Compound  Symmetry  System  Functional  Volume [Å³ per atom]  experimental value
Ta2W3Ge5Si5  Cm  -1.2% uniaxial strain along [010]  PET-OMAD-S (machine-learned potential)  14.4  -
tetragonal strontium zirconium oxide  I4/mcm  -3% uniaxial strain along [110]  rigid-ion Morse (force field)  13.8  unstrained SrZrO3 (Pnma): volume = 13.79 Å³/atom (diffraction)
NiCo9Al2  P-3m1  at 2.5 GPa  DFT (PBEsol)  10.7  -
tungsten sulfide selenide  P-6m2  -2.4% biaxial strain in the (0001) plane  GFN1-xTB (tight binding)  17.2  -
rock salt calcium monotelluride  -  -  DFT (PBEsol)  31.2  volume = 31.93 Å³/atom (diffraction)
GeSi7C8  P3m1  -  PET-OMat-S (machine-learned potential)  10.7  -
ZrPbS  P4/nmm  -1.5% biaxial strain in the (001) plane  DFT (PBEsol)  20.9  -
W2TeO9  P4/mmm  -1% biaxial strain in the (001) plane  DFT (PBEsol)  13.4  -